compound & space group & case & functional & average volume per atom [Å3/atom] & experiment \\
\hline
r-boron nitride & #160 & at 1.5 GPa & BEEF-vdW & 9.1 & BN (F-43m) at ambient pressure: volume 5.91 Å³/atom (diffraction) \\